Crystal & Space group & System & Theory & Remark & Volume [A^3/atom] & lab value \\
\hline
TaNbO5 & Pmn21 & +3% biaxial strain in the (001) plane & DFT (PBEsol) & - & 14.3 & - \\
AlZnScC$_{2}$ & No. 115 & at 3 GPa & DFT (PBE) & - & 13.3 & - \\
FeSrSO$_{2}$ & No. 123 & - & PET-OMat-S (machine-learned potential) & - & 15.5 & - \\
GaB5N4As2 & Amm2 & - & PBE+D3(BJ) & - & 12.5 & - \\
ZnHgSSe & No. 160 & -3.6% uniaxial strain along [0001] & DFT (LDA) & - & 22.3 & - \\
Ge$_{7}$Sn & No. 156 & - & DFT (PBEsol) & - & 24.3 & - \\
MoZrHf$_{2}$O$_{8}$ & No. 25 & - & DFT (PBE) & - & 11.0 & - \\
AlGaP$_{2}$ & No. 115 & - & WC & - & 20.3 & - \\
gray As & No. 166 & at 2 GPa, started as R-3m & PBE+D3(BJ) & - & 20.2 & As (R-3m) at ambient pressure: volume = 21.52 Å³/atom (299 K, diffraction) \\
Al$_{2}$Ga$_{4}$SbPAs$_{4}$ & No. 5 & -2% biaxial strain in the (001) plane & PET-MAD-S 1.6+D3(BJ) (machine-learned potential) & - & 22.5 & - \\
IrCoGe & P63/mmc & - & DFT (PBEsol) & - & 12.6 & - \\
TaWSe2Te2 & P-6m2 & - & rev-vdW-DF2 & - & 23.6 & - \\
GaAl$_{2}$InO$_{6}$ & No. 146 & - & DFT (r2SCAN) & - & 9.7 & - \\
PdCo$_{3}$Rh$_{6}$Mg$_{4}$ & No. 194 & - & DFT (PBE) & - & 15.7 & - \\
MnP-type CrP & No. 62 & - & DFT (LDA) & - & 11.5 & volume = 12.47 Å³/atom (diffraction) \\
AlIn$_{2}$Sc$_{2}$N$_{5}$ & No. 160 & +1.2% biaxial strain in the (0001) plane & DFT (PBEsol) & - & 11.4 & - \\
NbLiO$_{3}$ & No. 146 & R3 order with 43% unlike pairs & DFT (PBEsol) & - & 11.4 & NbLiO3 (R3c): volume = 10.61 Å³/atom (293 K, diffraction) \\
CrN & No. 139 & -1.5% biaxial strain in the (001) plane & DFT (PBEsol) & - & 8.2 & unstrained CrN (Fm-3m): volume = 8.92 Å³/atom (diffraction) \\
delta-SnAu & No. 194 & - & DFT (PBE) & - & 24.2 & volume = 22.35 Å³/atom (diffraction) \\
Ge8S3Se5 & C2/m & at 1.5 GPa & PET-OMat-S (machine-learned potential) & - & 21.2 & - \\
Li$_{4}$CTe$_{6}$O & No. 189 & - & PBE+D4 & - & 22.5 & - \\
TiZrPb$_{2}$O$_{6}$ & No. 25 & -1% biaxial strain in the (001) plane & DFT (PBEsol) & - & 13.6 & - \\
α-Zn$_{3}$P$_{2}$ & - & +0.8% biaxial strain in the (001) plane & DFT (PBE) & - & 19.0 & unstrained Zn3P2 (P42/nmc): volume = 18.59 Å³/atom (diffraction) \\
CrNaSe$_{2}$ & No. 12 & - & DFT (PBE) & not the ground state & 21.0 & CrNaSe2 (R-3m): volume = 20.50 Å³/atom (300 K, diffraction) \\